DFT results

B1WC gives rhombohedral InS (No. 166) ((0001)-plane biaxial strain: -1%) a calculated smallest direct gap of 1.795 eV. Experiment gives unstrained InS (orthorhombic, Pnnm) a smallest direct gap of 2.58 eV (single crystal, 10 K, optical absorption).